First-principles data

compound; symmetry; case; experiment; theory; remark; highest-frequency Γ mode without LO–TO splitting [cm^-1]
alpha-tungsten carbide; -; biaxial ε∥ = +2%, (0001) plane; -; SevenNet-0 (machine-learned potential); without LO-TO splitting; 443
fluorite-type nickel disilicide; -; 2 GPa; -; PET-OMAD-S (machine-learned potential); without LO-TO splitting; 324
CdPbSe2; P-4m2; -; -; DFT (PBEsol); without LO-TO splitting; 161
NiSi3P4; I-42m; +1% biaxial strain in the (001) plane; -; DFT (PBEsol); without LO-TO splitting; 492
calcium cyanamide; R-3m, no. 166; -; highest zone-centre phonon 2031 cm⁻¹ (powder, IR absorption); DFT (PBEsol); without LO-TO splitting; 2074
ruthenium diselenide; Pa-3, no. 205; -; -; DFT (PBEsol); without LO-TO splitting; 283
Mn2B; I4/mcm; -; -; DFT (PBEsol); without LO-TO splitting; 636
2H-tin disulfide; P-3m1, no. 164; 3 GPa; SnS2 (P-3m1) at ambient pressure: highest zone-centre phonon 339 cm⁻¹ (single crystal, room-temperature far-infrared reflectivity); DFT-LDA; without LO-TO splitting; 335
MoTiC; P3m1, no. 156; -; -; DFT (r2SCAN); without LO-TO splitting; 659
Al2GaN3; P-3m1, no. 164; -; -; DFT (PBEsol); without LO-TO splitting; 762
AgMo3; Pm-3m, no. 221; -; -; vdW-DF2; without LO-TO splitting; 212
Rh2LaSi2; I4/mmm, no. 139; -; -; PET-OMAD-S (machine-learned potential); without LO-TO splitting; 351